DFT (PBEsol) gives the (311) surface of Mg2Si (space group Fm-3m) (11.4 Å film) a calculated energy gap of 0.0 eV. As measured, bulk Mg2Si (antifluorite, Fm-3m) has a band gap of 0.77 eV (0 K).
HISS gives Sr2Bi2O2S3 (space group C2/m) a calculated energy gap of 2.3 eV.
r2SCAN meta-GGA gives A15 Nb3Sb a calculated energy gap of 0.0 eV. Measurements on it find a band gap of 0 eV (a metal, no gap).
r2SCAN meta-GGA predicts that a sheet of tungsten(IV) telluride (space group Pmn21) (1-layer slab) has a calculated energy gap of 0.0 eV. As measured, WTe2 (1T' monolayer, Pmn21) has a band gap of 0.06 eV (monolayer, film, doped, ARPES).
r2SCAN+D3(BJ) predicts that a sheet of In4S3Se3 (space group Pm) (1-layer slab) has a calculated energy gap of 0.8 eV.
r2SCAN meta-GGA gives the (100) TiNbAu surface (space group P4/nmm) (8.3 Å thick) a calculated energy gap of 0.0 eV.
rMS-RPBEl gives MgLa2Co2 (space group Immm) a calculated energy gap of 0.0 eV.
mBEEF gives BaO4 (space group C2/c) a calculated energy gap of 0.0 eV.
HISS predicts that AgAlO2 (space group I-42d) has a calculated energy gap of 3.2 eV. Experiment gives AgAlO2 (β, cristobalite type) a band gap of 2.95 eV.
HSE06 hybrid DFT predicts that Mg4Hg4SeSTe6 (space group Cm) has a calculated energy gap of 0.4 eV.
HSE06 hybrid DFT gives the (110) rock-salt lithium iodide surface (4.2 Å thick) a calculated energy gap of 4.8 eV. Measurements on bulk LiI (NaCl structure, Fm-3m) find a band gap of 6.1 eV.
B3PW91 gives K4AgAuBr10 (space group P4mm) a calculated energy gap of 1.0 eV.
DFT (PBEsol) predicts that the (110) surface of Ag3Cu7 (space group P4mm) (7.7 Å film) has a calculated energy gap of 0.0 eV.
HSE06 hybrid DFT predicts that MnFe3Co (space group Cm) has a calculated energy gap of 0.0 eV.
TPSS gives CuCNSe (space group R3m) a calculated energy gap of 2.0 eV.
DFT (PBEsol) predicts that the (010) surface of Mg5Rh6Bi (space group Cmmm) (6.6 Å film) has a calculated energy gap of 0.0 eV.